DFT results

r2SCAN predicts that zincblende mercuric selenide (space group F-43m, cubic) (-1.2% biaxial strain in the (111) plane) has an energy relative to the unstrained cell of 2.103 meV/atom and a mean in-plane stress, positive in tension of -0.959 GPa.
PET-OMAD-S+D3(BJ) (machine-learned potential) predicts that GaB₂AsSb₂ (space group Imm2, orthorhombic) has an elastic Debye temperature of 383.5 K.
SevenNet-l3i5 (machine-learned potential) gives HfZrRu2O8 (space group C222) (remark: not the ground state; without LO-TO splitting) a top optical phonon of 805 cm-1.
r2SCAN gives ordered CdS₀.₅Te₀.₅ (space group P3m1, trigonal) (P3m1 order with 25% unlike pairs) a lattice constant a of 4.402 Å, a lattice constant c of 14.36 Å, a density of 5.300 g/cm³ and a mean distance to the nearest neighbour of 2.645 Å.
PBE+D3(BJ) gives Ti2ZrS6 (space group P-3m1) a lowest optical phonon at the zone centre (negative if imaginary) of 34.77 cm⁻¹.
LDA predicts that InBN₂ (space group P-6m2, hexagonal) has a volume of 13.6 Å³/atom.
PBE+D3(BJ) gives MoReS₄ (space group P-6m2, hexagonal) (at 2 GPa) a lattice constant a of 3.117 Å, a lattice constant c of 11.72 Å, a density of 6.907 g/cm³, a mean distance to the nearest neighbour of 2.393 Å, a shortest distance from Re to its first shell of neighbours of 2.394 Å and a longest distance from Re to its first shell of neighbours of 2.394 Å.
PBE predicts that cubic perovskite BZO (+2.4% biaxial strain in the (110) plane, other dimensions held) has a mean distance to the nearest neighbour of 2.316 Å, a shortest distance from Ba to its first shell of neighbours of 2.992 Å and a longest distance from Ba to its first shell of neighbours of 3.064 Å.
PBEsol predicts that Li₄AgInGe₂ (space group R-3m, rhombohedral) has a volume of 15.6 Å³/atom.
CHGNet 0.3.0 (machine-learned potential) predicts that CsCl-type ScRu (-0.75% biaxial strain in the (001) plane) (remark: without LO-TO splitting) has a top optical phonon of 100 cm-1.
PET-MAD-S 1.6 (machine-learned potential) predicts that In₄NPAs₂ (space group Cm, monoclinic) (+2% biaxial strain in the (001) plane) has a volume of 24.4 Å³/atom.
PBE+D3(BJ) gives ordered In₀.₅Al₁.₅O₃ (space group Cm, monoclinic) (-0.5% biaxial strain in the (001) plane) (remark: doubtful) a hole mass (harmonic mean over directions) of 2.761 m_e.
PBE predicts that GaAlNSb (space group Pmm2, orthorhombic) has a bulk modulus of 73 GPa.
GW (G0W0 from PBEsol) gives wurtzite magnesium telluride (space group P6₃mc, hexagonal) (+3% biaxial strain in the (10-10) plane, other dimensions held) a calculated smallest direct gap of 3.136 eV. In experiments on unstrained MgTe (β, wurtzite, P63mc), the band gap is 3.49 eV (direct).
PBE gives Cs₄BiTaCl₁₂ (space group R-3m, rhombohedral) (+0.5% biaxial strain in the (0001) plane) a volume of 37.6 Å³/atom.
PBEsol gives In₂Ga₂P₃Sb (space group Amm2, orthorhombic) (+3% shear strain between [001] and [010]) a mean distance to the nearest neighbour of 2.459 Å, a shortest distance from P to its first shell of neighbours of 2.380 Å and a longest distance from P to its first shell of neighbours of 2.615 Å.
PET-OMat-S (machine-learned potential) gives HfNb3N4 (space group C2/c) a transverse speed of sound in a polycrystal of 4.104 km/s and an elastic Debye temperature of 609.8 K.
r2SCAN+rVV10 predicts that HfCo₃ (space group R-3m, rhombohedral) has an energy of formation of -0.12 eV/atom.
r2SCAN predicts that Mn₂Fe₃Ni₇ (space group Fmmm, orthorhombic) (+1% biaxial strain in the (001) plane) has a calculated band gap of 0.00 eV.
r2SCAN+D4 gives Mg3Al2O6 (space group R3m) (+1.6% biaxial strain in the (0001) plane, other dimensions held) (remark: doubtful) a hole mass (harmonic mean over directions) of 2.487 m_e.
r2SCAN gives GaGeSbTe₄ (space group I-4m2, tetragonal) (on the lattice of ScGeSbTe4) a calculated band gap of 0.00 eV.
PBEsol predicts that cubic Li3Bi (space group Fm-3m) (+1.2% biaxial strain in the (001) plane) has a calculated band gap of 0.34 eV. In the lab, unstrained Li3Bi (Fm-3m) shows a band gap of 0.7 eV (thermal gap).
PET-OMat-S (machine-learned potential) predicts that sodium bismuth disulfide (space group I4₁/amd, tetragonal) (+1% biaxial strain in the (001) plane) has an energy relative to the unstrained cell of 2.074 meV/atom and a mean in-plane stress, positive in tension of 1.340 GPa.
PBEsol predicts that TaNbVN3 (space group P3m1) (+1.5% uniaxial strain along [0001]) (remark: doubtful) has a density of states within about 0.2 eV of the Fermi level of 0.105 states/eV per atom.
PBE predicts that cubic BaTiO3 (space group Pm-3m) has a volume of 13.1 Å³/atom. Measurements on it find a volume of 12.89 Å³/atom (diffraction).
PBEsol gives Li4InVO6 (space group Cm) an energy of formation of -2.10 eV/atom.
HSE06@PBE gives MgCd₂ZnS₄ (space group P3m1, trigonal) (+0.8% uniaxial strain along [11-20]) a calculated band gap of 2.40 eV.
PBE+D3(BJ) gives Ag2HN (space group R3m) an energy of formation of 0.66 eV/atom.
MACE-MPA-0+D3(BJ) (machine-learned potential) gives MgZn₅O₆ (space group Cm, monoclinic) (+1.2% uniaxial strain along [100]) an energy relative to the unstrained cell of 0.623 meV/atom and a uniaxial stress, positive in tension of 1.379 GPa.
PBEsol+D3 predicts that MgZn₂O₃ (space group Imm2, orthorhombic) has a volume of 11.8 Å³/atom.
revTPSS gives RuCoNi (space group Cm) a density of states within about 0.2 eV of the Fermi level of 1.222 states/eV per atom, a spin polarisation near the Fermi level of -14.66 % and a largest spin moment on one atom of 1.564 μB.
PBEsol gives YGaAl₂N₄ (space group P-42m, tetragonal) (+0.5% uniaxial strain along [001]) a mean electron mass of 0.23 m_e.